{"formula": "HfO9Sr3Ti2", "sg": "No. 164", "xc": "optB86b-vdW", "electron effective mass m* [m0]": 0.60}
{"formula": "Al2As5In5P2", "sg": "No. 160", "case": "[0001] axis strained uniaxially by -1%", "xc": "GGA-PBEsol", "remark": "doubtful: the gap is so narrow that the bands may be inverted", "electron effective mass m* [m0]": 0.03}
{"formula": "HfNbO6Sr2", "sg": "No. 123", "xc": "SevenNet-0 (machine-learned potential)", "C44 [GPa]": 54.37, "Poisson's ratio (Hill)": 0.305, "longitudinal acoustic velocity (polycrystalline average) [km s⁻¹]": 6.309, "transverse wave speed cT in a polycrystalline solid [km s⁻¹]": 3.340, "Debye temperature from elastic wave velocities [K]": 461.5}
{"formula": "titania(B)", "sg": "No. 12", "xc": "r²SCAN", "mean atomic volume [A^3/atom]": 11.9, "experimental value": "TiO2 (P42/mnm): volume = 10.39 Å³/atom (300 K, diffraction)"}
{"formula": "AlInNSb", "sg": "No. 8", "case": "using the InGaNSb cell parameters", "xc": "GGA-PBEsol", "D(E) averaged from about 0.2 eV below to about 0.2 eV above EF [states/eV per atom]": 0.392, "Fermi velocity averaged over the Fermi surface [10⁵ m/s]": 5.735}
{"formula": "PbSSeSn", "sg": "No. 25", "case": "(001)-plane biaxial strain: -2.25%, cell clamped out of plane", "xc": "r²SCAN", "computed band gap [eV]": 0.00}
{"formula": "MgReN2", "sg": "P63/mmc", "xc": "PET-MAD-S 1.6 (machine-learned potential)", "C44 [GPa]": 174.6, "Poisson's ratio (Hill)": 0.220, "longitudinal acoustic velocity (polycrystalline average) [km s⁻¹]": 6.304, "transverse wave speed cT in a polycrystalline solid [km s⁻¹]": 3.779, "Debye temperature from elastic wave velocities [K]": 588.3}
{"formula": "Ag2AlBZrO6", "sg": "R3m", "xc": "r²SCAN", "computed band gap [eV]": 1.41}
{"formula": "cadmium metal", "sg": "No. 225", "case": "at 8 gigapascals", "xc": "rSCAN", "D(E) averaged from about 0.2 eV below to about 0.2 eV above EF [states/eV per atom]": 0.345}
{"formula": "AgBiCl4", "case": "two-dimensional (2D) nanosheet, uniaxial Δa/a0 = +1%, with a the shortest lattice vector", "xc": "DFT-LDA", "computed smallest direct gap [eV]": 1.504}
{"formula": "σ-AlTa2", "case": "at 7.5 gigapascals", "xc": "r²SCAN", "D(E) averaged from about 0.4 eV below to about 0.4 eV above EF [states/eV per atom]": 0.553}
{"formula": "HfZr3Si4", "sg": "Pmm2", "case": "on the lattice of HfTi3Si4", "xc": "GGA-PBEsol", "D(E) averaged from about 0.2 eV below to about 0.2 eV above EF [states/eV per atom]": 0.383}